tetragonal AlCd<sub>2</sub>CuTe<sub>4</sub> (space group No. 121) by AMSET without the carriers' screening of phonons (r2SCAN's bands fitted to HSE06's, with spin-orbit coupling) -> POP share of the total hole scattering rate at 900 K (pure crystal) 94 %, p-type power factor anisotropy at 900 K (AMSET, best-axis peak over worst-axis value at the same doping) 1.1, maximum p-type power factor along the best axis at 900 K from AMSET 18.9 μW/(cm K²), p-type conductivity at p = 10¹⁹ cm⁻³ and 900 K (AMSET) 26 S/cm, AMSET-calculated mobility at 900 K for a hole concentration of 10¹⁹ cm⁻³ 16 cm² V⁻¹ s⁻¹
YCuIn2 (space group I4/mmm) by PBEsol -> net magnetization 0.00 μB/atom
monoclinic P<sub>4</sub>Pa<sub>3</sub>Ru<sub>7</sub> (space group No. 12) by r²SCAN -> net magnetization 0.00 μB/atom
orthorhombic Al<sub>3</sub>Ge<sub>4</sub>Tb<sub>2</sub> (space group No. 64) by r²SCAN (remark: 4f levels left out) -> calculated band gap 0.00 eV
monoclinic S<sub>2</sub>SeZn<sub>3</sub> (space group No. 9), temperature: 900, bands: hse06, carriers: holes, doping: 19 by strained cells' stresses (r2SCAN) -> longitudinal elastic modulus (AMSET input) 119 GPa
triclinic B<sub>6</sub>Ge<sub>2</sub>O<sub>16</sub>Sr<sub>3</sub> (011) surface (space group No. 2) by r²SCAN -> surface energy γ 0.71 J m⁻²
cubic Ge<sub>3</sub>O<sub>8</sub>Zn<sub>2</sub> (space group No. 212), temperature: 300 by Boltzmann equation in PBEsol -> average lattice thermal conductivity at 300 K from the Boltzmann transport equation (PBEsol) 10.20 W m-1 K-1, lowest directional κ<sub>L</sub> at 300 K from the PBEsol phonon Boltzmann transport equation 10.20 W m-1 K-1, κ<sub>L</sub>,max/κ<sub>L</sub>,min at 300 K from the PBEsol phonon BTE 1.00, mean relative phonon linewidth at 300 K (BTE, PBEsol) 1.47 %, coherence fraction κ<sub>C</sub>/κ<sub>L</sub> at 300 K (PBEsol, BTE) 4.79 %
B1 sodium bromide by HSE06, with r2SCAN's spin-orbit correction -> calculated band gap energy E<sub>g</sub> of the photodiode material 5.33 eV
orthorhombic HfO<sub>6</sub>V<sub>2</sub> (space group No. 31), temperature: 300 by Boltzmann equation in the hybrid HSE06 (remark: without scattering by spins, k-mesh untested) -> average κ<sub>L</sub> at 300 K (HSE06, BTE) 4.71 W m-1 K-1, lattice contribution to the thermal conductivity at 300 K, minimized over direction (Boltzmann equation, HSE06 hybrid functional) 4.60 W m-1 K-1, lattice thermal conductivity anisotropy ratio κ<sub>max</sub>/κ<sub>min</sub> at 300 K (BTE, HSE06) 1.06
monoclinic BS<sub>3</sub>Tl<sub>3</sub> (space group No. 11) by HSE06 -> calculated smallest valence-to-conduction band separation at the same k-point 1.83 eV
cubic Cu<sub>4</sub>MnSn (space group No. 216) by r²SCAN -> maximum on-site magnetic moment 4.25 Bohr magnetons, spontaneous magnetization 0.00 T, Fermi-level spin polarization magnitude 0.00 %, lowest energy among non-FM spin configurations, referenced to FM -54 meV per magnetic atom [experiment: ordered moment 4.7 μB (for Mn, at 22 K, by neutron diffraction)]
tetragonal As<sub>4</sub>CdGa<sub>2</sub>Sn (space group No. 121) by r2SCAN+rVV10 -> r2SCAN phonon thermal conductivity in the a direction at 300 K from Boltzmann transport theory 12.26 W m-1 K-1, BTE-calculated b-direction phonon thermal conductivity κ<sub>ph</sub> at 300 K in r2SCAN 12.26 W m-1 K-1, c-axis lattice thermal conductivity at 300 K from the Boltzmann transport equation with r2SCAN 10.79 W m-1 K-1, r2SCAN BTE mean free path Λ<sub>50</sub> at 50% thermal conductivity accumulation at 300 K 201.0 nm, r2SCAN-BTE orientationally averaged lattice thermal conductivity at 300 K in the isotopically pure limit 11.99 W m-1 K-1, four-phonon scattering fraction for heat-carrying modes at 300 K from the Boltzmann transport equation with r2SCAN 11.9 %
tetragonal AgOs<sub>2</sub>Pr<sub>5</sub> (space group No. 140) by r²SCAN -> average volume per atom 27.7 Å^3/atom
monoclinic Ca<sub>2</sub>CdSe<sub>3</sub> (space group No. 9) by r2SCAN+rVV10 -> net magnetization 0.00 μB/atom
monoclinic ClH<sub>2</sub>LuO<sub>2</sub> (space group No. 11) by rev-vdW-DF2 -> net magnetization 0.00 μB/atom
HfZrC (space group C2/m), (31-1) surface by r²SCAN -> surface energy γ 1.88 J m⁻²
orthorhombic NiSc<sub>3</sub>Sn<sub>2</sub> (space group No. 62) by r2SCAN+rVV10 -> intermediate-to-maximum principal plasma frequency ratio 0.82, fraction of incident solar radiation absorbed by a flat surface 49 %, visible light transmittance of a film 10 nm thick 29 %, Q<sub>LSP</sub> (−ε′/ε″) at 1064 nm 0.00, optical reflectance for 1064 nm light 58 %, difference in reflectivity between polarization directions at a wavelength of 1064 nm 11 points
monoclinic MgO<sub>4</sub>Te (space group No. 13) by r²SCAN -> modulus of elasticity in shear 85 GPa, modulus of elasticity in tension 213 GPa
rhombohedral In<sub>3</sub>O<sub>6</sub>Sn (space group No. 148) by r²SCAN -> density ρ 6.88 g/cc, formation energy ΔE<sub>cp</sub> relative to the most competing phases 107 meV atom⁻¹, cohesive energy of the solid 4.45 eV atom⁻¹, DOS(E<sub>F</sub>) 0.09 per eV per atom
YIr2Si2 (space group I4/mmm) by r²SCAN -> TD-DFT optical penetration depth δ<sub>p</sub> at λ = 30.4 nm 14.3 nm, TD-DFT optical penetration depth δ<sub>p</sub> at λ = 58.4 nm 11.9 nm, reflectance at a wavelength of 30.4 nm from time-dependent density functional theory 2.28 %, reflectance at a wavelength of 58.4 nm from time-dependent density functional theory 14.3 %
tetragonal BeHg<sub>3</sub>S<sub>4</sub> (space group No. 121) by r2SCAN+rVV10 -> calculated band gap 0.78 eV
thortveitite-type scandium disilicate by r²SCAN -> E<sub>form</sub> -3.44 eV atom⁻¹
SrCaYBiO6 (space group P21) by r²SCAN -> average volume per atom 14.3 Å^3/atom
rhombohedral BiCHf<sub>2</sub> (space group No. 166) by r²SCAN -> bulk modulus K 131 GPa